CeScSi-type GdTiGe: theory against experiment

Lattice constant a. Measurements give 4.065 Å (diffraction) and 4.046 Å (powder X-ray diffraction). Calculations give 4.002 Å with GGA-PBEsol.